Simulation summary

crystal  space group  system  measured  functional  remark  result
Co₂P  Fm3̄m  (001) biaxial strain, ε = +0.75%  -  LDA  without LO-TO splitting  highest Γ-point phonon frequency 436 1/cm
cubic Laves phase ZrFe₂  -  -1.5% strain applied along the [110] axis  unstrained ZrFe2 (MgCu2 type, Fd-3m): ordered moment = 1.56 μB (for Fe)  GGA-PBEsol  -  average DOS within approximately ±0.2 eV of the Fermi level 0.877 states/eV per atom; spin polarization near the Fermi level -14.30 %; largest single-site spin moment (m_max) 1.731 μB; energy relative to the unstrained structure 2.226 meV/atom; stress along the uniaxial loading direction (positive for tension) -3.185 GPa
TiSiO₄  I4₁md  -  -  GGA-PBE  -  mean atomic volume 9 Å³ per atom
Sc₂GaAlO₆  Cm  -  -  GGA-PBEsol  -  mean atomic volume 11 Å³ per atom
Bi₂As₂SeTe₂S₃  -  2D form  -  RPBE  doubtful  valence band maximum below the vacuum level 5.4 eV
WMo₃Ru₄  P6̄m2  -  -  GGA-PBE  -  unit cell dimension a 2.773 Å; c 17.82 Å; volumetric mass density 12.26 g cm⁻³; mean nearest-neighbor separation 2.739 Å
AuGa₂  P3̄m1  -  AuGa2 (Fm-3m): volume = 18.57 Å³/atom (diffraction)  GGA-PBE  -  mean atomic volume 19 Å³ per atom
TiTaMo4  P2/m  +1.5% biaxial strain in the (001) plane  -  PET-OMAD-S (machine-learned potential)  -  mean atomic volume 16 Å³ per atom
Ti₂Fe₄SnC  P4/mmm  pressurized to 8 GPa  -  GGA-PBEsol  -  unit cell dimension a 3.935 Å; c 5.724 Å; volumetric mass density 8.429 g cm⁻³; mean nearest-neighbor separation 2.393 Å; minimum first-shell distance around Sn 2.521 Å; longest Sn bond length in the first coordination shell 2.862 Å
SnPtS₂Se₂  P2/m  -  -  optB88-vdW  -  calculated lowest direct bandgap 0.666 eV
Ti₂GeSi₃  Aem2  -  -  r²SCAN  -  calculated E_g 0.0 eV
SnGeSeTe  Pmm2  -  -  r²SCAN  -  lowest zone-center optical phonon frequency (negative if imaginary) 21.61 1/cm